Computed values

formula & symmetry & method & result & observed \\
\hline
tetragonal ordered Ga$_{0.75}$Al$_{0.25}$P & #121 & DFT-HSE06 & calculated least direct gap 2.30 eV; calculated band gap with spin-orbit coupling 2.25 eV & - \\
Si5C5H2 & P3m1 & DFT-HSE06 & calculated least direct gap 4.36 eV & - \\
CuB3O5 & P212121 & DFT-HSE06 & calculated least direct gap 4.01 eV; density 3.06 g/cm³; energy above competing phases 70 meV/atom & - \\
Cu(N2)(AsF6) & P212121 & DFT-HSE06 & calculated least direct gap 4.49 eV; calculated band gap with spin-orbit coupling 4.45 eV & - \\
beta-HfMo2O8 & C2/c & DFT-HSE06 & calculated least direct gap 4.55 eV; density 5.79 g/cm³; energy above competing phases 44 meV/atom & - \\
Ru2HfSi & Fm-3m & DFT-HSE06 & calculated least direct gap 0.92 eV; calculated band gap with spin-orbit coupling 0.81 eV & - \\
Sn3SiSe4 & Pmc21 & DFT-HSE06 & calculated least direct gap 1.29 eV; calculated band gap with spin-orbit coupling 0.93 eV & - \\
monoclinic O$_{32}$RaSc$_{16}$Zn$_{7}$ & #8 & r2SCANh & calculated least direct gap 4.86 eV; density 4.64 g/cm³; energy above competing phases 70 meV/atom & - \\
monoclinic GeMgO$_{6}$Y$_{2}$ & #14 & DFT-HSE06 & calculated least direct gap 6.72 eV & - \\
monoclinic copper(II) chromate & #14 & DFT-HSE06 & calculated least direct gap 3.06 eV & - \\
tetragonal Be$_{2}$InLiSe$_{4}$ & #82 & DFT-HSE06 & calculated least direct gap 2.75 eV; density 4.52 g/cm³; energy above competing phases 31 meV/atom & - \\
orthorhombic BaKO$_{12}$SrTi$_{4}$Y & #38 & DFT-HSE06 & calculated least direct gap 3.89 eV; calculated band gap with spin-orbit coupling 3.88 eV; density 4.79 g/cm³; energy above competing phases 23 meV/atom & - \\
rhombohedral CdGaPS & #160 & HSE06+D3 & calculated least direct gap 2.33 eV; calculated band gap with spin-orbit coupling 2.30 eV; density 4.67 g/cm³; energy above competing phases 37 meV/atom & - \\
rock-salt cobalt(II) oxide & - & DFT-HSE06 & calculated least direct gap 4.23 eV; density 6.48 g/cm³; energy above competing phases 37 meV/atom & density = 6.44 g/cm³ (single crystal, 298 K) \\
Li2Cr2O7 & P-1 & DFT-HSE06 & calculated least direct gap 3.70 eV & - \\
cubic BaO$_{3}$Tc & #221 & DFT-HSE06 & calculated least direct gap 2.74 eV; calculated band gap with spin-orbit coupling 2.70 eV & - \\
rhombohedral Ag$_{2}$Be$_{3}$O$_{4}$ & #166 & DFT-HSE06 & calculated least direct gap 2.72 eV; calculated band gap with spin-orbit coupling 2.71 eV & - \\
perovskite strontium germanate & - & DFT-HSE06 & calculated least direct gap 2.73 eV; calculated band gap with spin-orbit coupling 2.00 eV & smallest direct gap = 3.5 eV (cubic perovskite), band gap = 2.8 eV (cubic perovskite) \\
Ga2Ge2O7 & P2/m & DFT-HSE06 & calculated least direct gap 3.83 eV & - \\
MgHg3Te4 & I-42m & DFT-HSE06 & calculated least direct gap 0.80 eV; calculated band gap with spin-orbit coupling 0.50 eV & - \\
monoclinic AuO$_{8}$TaV$_{2}$ & #12 & r2SCAN+U & calculated least direct gap 1.76 eV & - \\
tetragonal palladium(II) selenide & #84 & DFT-HSE06 & calculated least direct gap 0.71 eV; density 7.75 g/cm³ & density = 7.8 g/cm³ \\
trigonal As$_{8}$B$_{9}$Ge$_{4}$N$_{9}$Si$_{4}$ & #156 & r2SCANh & calculated least direct gap 2.14 eV; calculated band gap with spin-orbit coupling 2.05 eV; density 3.48 g/cm³; energy above competing phases 17 meV/atom & - \\
orthorhombic Rb$_{2}$Se$_{2}$Zn & #72 & DFT-HSE06 & calculated least direct gap 3.19 eV; calculated band gap with spin-orbit coupling 3.06 eV & - \\
CaBiZnO2(AsO4) & Pnma & DFT-HSE06 & calculated least direct gap 4.59 eV & - \\
NaAlTe2 & Pna21 & DFT-HSE06 & calculated least direct gap 3.06 eV; calculated band gap with spin-orbit coupling 2.74 eV & - \\
monoclinic vanadium tetrafluoride & #15 & r2SCAN+U+rVV10 & calculated least direct gap 2.11 eV & - \\
Na2TiGeO5 & P4/nmm & DFT-HSE06 & calculated least direct gap 5.56 eV; calculated band gap with spin-orbit coupling 5.37 eV; density 3.59 g/cm³; energy above competing phases -19 meV/atom & density = 3.56 g/cm³ (single crystal, X-ray density, X-ray diffraction) \\
hexagonal CaN$_{2}$Sn & #194 & DFT-HSE06 & calculated least direct gap 2.85 eV; calculated band gap with spin-orbit coupling 2.85 eV; density 5.99 g/cm³; energy above competing phases 29 meV/atom & CaN2Sn (R-3m): band gap = 2.3 eV (UV-vis diffuse reflectance) \\
Ba2PaAs3 & C2/m & DFT-HSE06 & calculated least direct gap 1.26 eV & - \\
tetragonal CsFeTe$_{2}$ & #140 & r2SCAN+rVV10 & calculated least direct gap 1.13 eV & - \\
chalcopyrite As$_{2}$BeSi & - & DFT-HSE06 & calculated least direct gap 1.64 eV & - \\